Q: What does HSE give for F at the O position (3-fold site) in SrMgS2O8 (R-3, rhombohedral) (1 in every 24 substituted)?
A: The lattice constant c is 21.62 Å, the mean distance from the doped site to its nearest neighbour is 1.929 Å and the change in volume per atom is 3.188 %.

Task: estimate the r²SCAN result for a neutral Au-on-Zr antisite defect (11-fold site) in Zr6AuBi2 (P31m, trigonal) (supercell size: 27 atoms, reference: pure elements).
Answer: defect formation energy 1.43 eV

Q: What does sX-LDA give for eta-UO3?
A: The calculated smallest direct gap is 3.809 eV.
In the lab, UO3 (P21) shows a band gap of 2.17 eV (experimental value quoted from Idriss).

Task: estimate the r²SCAN result for Y2Ir3Rh (R-3m, rhombohedral).
Answer: density of states within about 0.4 eV of the Fermi level 0.680 states/eV per atom, shear modulus (Hill average) 84.51 GPa, Young's modulus (Hill average) 222.4 GPa, elastic constant C11 328.9 GPa, elastic constant C12 156.5 GPa and elastic constant C13 128.9 GPa

Q: What does rSCAN give for MoSe3 (Cmcm, orthorhombic) (remark: doubtful: it includes the strain energy of another functional's geometry)?
A: The energy of formation is -0.11 eV/atom.

Q: What does HSE give for As at the Ge position (site 3 of 7) in Sn3Ge7Si2 (Cm, monoclinic) (1 in every 21 substituted)?
A: The density of states within about 0.4 eV of the Fermi level is 0.142 states/eV per atom.

Task: estimate the MACE-MPA-0 (machine-learned potential) result for orthorhombic RuB2.
Answer: volume 8.9 Å³/atom
Experiment gives it a volume of 8.97 Å³/atom (diffraction).

Task: estimate the PET-OMAD-S (machine-learned potential) result for Pb3Sn3S2Se4 (P-3m1, trigonal).
Answer: elastic constant C44 43.67 GPa, Poisson's ratio (Hill average) 0.307, longitudinal speed of sound in a polycrystal 3.425 km/s, transverse speed of sound in a polycrystal 1.808 km/s and elastic Debye temperature 202.0 K